formula, symmetry, experiment, functional, volume [Å³ per atom]
Cs2BaBr4, Cc, -, r2SCAN+rVV10, 38.4
FeB-type TiSi, Pnma, -, DFT (PBE), 14.9
P2S2, P21/m, P2S2 (C2/c): volume 23.57 Å³/atom (diffraction), r2SCAN+D4, 24.4
Sr2CuO2Br, R-3m, volume 22.21 Å³/atom (diffraction), DFT (PBE), 22.8